Calculated properties

- Sc5Te4Se4 in C2/m: r2SCAN+rVV10 V/N 26.8 Å³ per atom
- defect pyrochlore CsW2O6: r²SCAN E_form -2.35 eV/atom
- SrCdB8O14 in Pm: r²SCAN rigidity modulus 118 GPa, modulus of elasticity 277 GPa
- Y7ThB16 in P6/mmm: r²SCAN ρ 5.74 g/cc, decomposition energy ΔEd (compound minus competing phases) 31 meV atom⁻¹, cohesive energy (E_coh) 6.17 eV/atom, density of states at the Fermi energy 0.33 per eV per atom
- In15RhMo8O48 in Cmm2: G0W0 with spin-orbit coupling calculated energy band gap 1.35 eV
- Y3Au7Sn3 in P6_3/m: r²SCAN E_surf for the lowest-energy termination of the most easily formed face 0.77 J m⁻², Φ (lowest-energy face, lowest-energy termination) 4.47 eV
- CeNdAl2O6 in R32, H_i center: r2SCAN+U (remark: may include the filling of a band) H–host binding energy for a single guest atom -3.44 eV
- Gd(CN2)F in Pnma: HSE06 calculated minimum vertical gap between the valence and conduction bands 4.76 eV
- Li3In3SiTe4Se4 in Pc, (100) surface: r2SCAN+rVV10 surface energy 0.44 J m⁻²
- Ag2HgSnTeS3 in Cm: G0W0 with spin-orbit coupling calculated energy band gap 0.55 eV
- W16Mo15Os in Immm: r²SCAN magnetic moment 0.00 μB per atom
- Ti2ZnN in Cmcm: r²SCAN calculated energy band gap 0.00 eV
- Ta3Ru in Fm-3m: r²SCAN bulk modulus B 239 GPa
- Y5Tl2B8 in R-3m: r2SCAN+rVV10 ρ 7.04 g/cc, decomposition energy ΔEd (compound minus competing phases) 77 meV atom⁻¹, cohesive energy (E_coh) 5.68 eV/atom, density of states at the Fermi energy 0.34 per eV per atom
- Rb2LiCuMg2Te4 in C222: r2SCAN+rVV10 bulk modulus B 24 GPa
- cobalt sesquioxide in Fddd: a search for hops corrected in HSE06 (with a learned potential, which alone relaxed some or all structures) HSE06 migration barrier of interstitial Cu along the lowest-energy path 0.94 eV
- Mn3Si in I4/mmm: r2SCANh V/N 13.9 Å³ per atom [experiment: Mn3Si (Fm-3m): volume = 11.67 Å³/atom (diffraction)]
- Ac2FeAlO6 in Fm-3m: r2SCAN+U rigidity modulus 117 GPa, modulus of elasticity 292 GPa
- Fe5Si2B in I4/mcm: r²SCAN E_form -0.22 eV/atom
- Si2P2H7 in P-1: r²SCAN bulk modulus B 4 GPa
- GaSbO3 in Pnma: HSE06+D3 calculated minimum vertical gap between the valence and conduction bands 2.96 eV, calculated fundamental gap including spin–orbit effects 2.79 eV, ρ 6.63 g/cc, decomposition energy ΔEd (compound minus competing phases) 124 meV atom⁻¹
- TiAu12 in Im-3, (110) surface: r²SCAN surface energy 0.93 J m⁻²
- Y3Co2Al3H in Amm2: r2SCAN+rVV10 E_form -0.33 eV/atom
- Li3CuS2 in I-42d: HSE06 decomposition energy ΔEd (compound minus competing phases) 6 meV atom⁻¹